Simulation summary

HSE06 predicts that a neutral vacant ruthenium site (site 1 of 2) in Ti5Ru4Ga (#123) (supercell of 40 atoms) has a density of states within about 0.4 eV of the Fermi level of 0.337 states/eV per atom. HSE06 gives LaPdGa5 (#123) a density of states within about 0.4 eV of the Fermi level of 0.352 states/eV per atom. BEEF-vdW predicts that a substitutional cadmium impurity at the silicon site in diiron silicide (#164) (on 1 of 12 sublattice sites) has a density of states within about 0.4 eV of the Fermi level of 0.742 states/eV per atom, a spin polarisation near the Fermi level of 19.94 %, a net spin moment of the cell of 23.82 μB and a largest spin moment on one atom of 2.496 μB. vdW-DF3-opt1 gives a neutral As vacancy in Sc8As3Te4S (R-3m) (32-atom cell, from the pure elements) (remark: doubtful: it includes the strain energy of another functional's geometry) a formation energy of 4.11 eV. r2SCAN+D3(BJ) gives Pd8InAl2(100) surface (#12) (6.4 Å thin film) a density of states within about 0.2 eV of the Fermi level of 0.448 states/eV per atom. r2SCAN+SOC predicts that a substitutional silicon impurity at the gallium site in TiNb6Ga (#38) (on 1 of 4 sublattice sites) has a density of states within about 0.4 eV of the Fermi level of 1.001 states/eV per atom. LDA predicts that a sheet of Hf2TiS5Se has an ionization energy of 6.20 eV. HSE06 gives the (100) surface of CoPtPdNi (I-4m2) (3.8 Å film) (remark: doubtful) a work function of 4.80 eV. PBEsol gives TaRh (#123) a density of states within about 0.2 eV of the Fermi level of 0.737 states/eV per atom, a mean Fermi velocity of 6.317 10⁵ m/s, a shear modulus (Hill average) of 93.75 GPa, a Young's modulus (Hill average) of 251.2 GPa, an elastic constant C11 of 430.1 GPa and an elastic constant C12 of 147.3 GPa. LDA gives UCuGe(11-20) surface (#187) (10.2 Å thin film) a work function of 4.11 eV. r²SCAN predicts that Co8Si(110) surface (#139) (15.6 Å thin film) has a density of states within about 0.2 eV of the Fermi level of 0.647 states/eV per atom, a spin polarisation near the Fermi level of -52.54 % and a largest spin moment on one atom of 1.923 μB. HISS gives Pt2Ag3 (#139) a density of states within about 0.2 eV of the Fermi level of 0.279 states/eV per atom. PBEsol gives ScPtGaAl (#36) a density of states within about 0.4 eV of the Fermi level of 0.404 states/eV per atom. MS-PBEl gives LaPdZnGe2 (#119) a density of states within about 0.2 eV of the Fermi level of 0.246 states/eV per atom. MACE-MPA-0 (machine-learned potential) gives Ni6Co4CuAl (#44) a bulk modulus of 189 GPa. r2SCAN+D3(BJ) gives a neutral vacant iodine site (site 1 of 2) in PtBr2I2 (#2) (supercell of 30 atoms) a mean outward shift of the defect site's first shell of neighbours of 0.053 Å and a largest shift of a host atom of 0.174 Å. OFR2 gives a substitutional zirconium impurity at the actinium site in AcScO3 (#74) (on 1 of 8 sublattice sites) a calculated widest gap near the Fermi level of 3.475 eV and a calculated gap between filled and empty levels of 0.553 eV. r2SCAN+SOC gives Ti5Ta5W2 (#12) a density of states within about 0.4 eV of the Fermi level of 1.272 states/eV per atom. HSE06 gives copper tungstate(001) surface (#14) (5.3 Å thin film) (remark: not the ground state) a surface energy of 0.19 J/m². PBEsol predicts that ScInN2 (Pmc21) has a calculated widest gap near the Fermi level of 1.724 eV and a calculated gap between filled and empty levels of 1.724 eV. PBEsol+SOC predicts that Co4Ni(001) surface (#12) (10.5 Å thin film) has a work function of 4.63 eV. HSE06 gives RuPt5 (Amm2) a calculated band gap of 0.00 eV. MS0 gives a (101)-cut slab of LaRu2Sb2 (around 8 Å in thickness, indices relative to the ordered structure's axes, outermost Sb exchanged for As) a density of states within about 0.2 eV of the Fermi level of 0.449 states/eV per atom, a spin polarisation near the Fermi level of -8.58 % and a largest spin moment on one atom of 0.610 μB. PBEsol gives Mn3Fe4Co2Ni(110) surface (#47) (6.0 Å thin film) (remark: doubtful) a density of states within about 0.2 eV of the Fermi level of 1.235 states/eV per atom, a spin polarisation near the Fermi level of -12.19 % and a largest spin moment on one atom of 2.700 μB. r²SCAN predicts that a substitutional zinc impurity at the tin site in Ti3Sn (#221) (on 1 of 8 sublattice sites) has a substitution energy of 0.81 eV. rVV10 gives strontium iodide (#166) a volume of 45.0 Å³ per atom. As measured, SrI2 (Pbca) has a volume of 41.45 Å³/atom (diffraction). AM05 gives ZnPb2SnSe2S2 (#11) an electron effective mass of 0.33 electron masses. r²SCAN gives a substitutional oxygen impurity at the nitrogen site in La6In2N (#225) (on 1 of 4 sublattice sites) a lattice constant a of 10.29 Å, a mean distance from the doped site to its 6 nearest neighbours of 2.531 Å and a change in volume per atom of -0.230 %. r2SCAN+D3(BJ)-ATM predicts that KZrF5(100) surface (#71) (10.4 Å thin film) has a surface energy of 0.39 J/m². PBEsol gives Ca2Ag (Pnma) an elastic Debye temperature of 195.7 K. HISS+SOC predicts that the (010) surface of Rb2AgNbS4 (Fddd) (16.9 Å film) has a calculated band gap of 2.88 eV. r²SCAN predicts that the (001) surface of Mg2GeSi2O8 (C2/m) (15.2 Å film) has an ionization energy of 6.92 eV.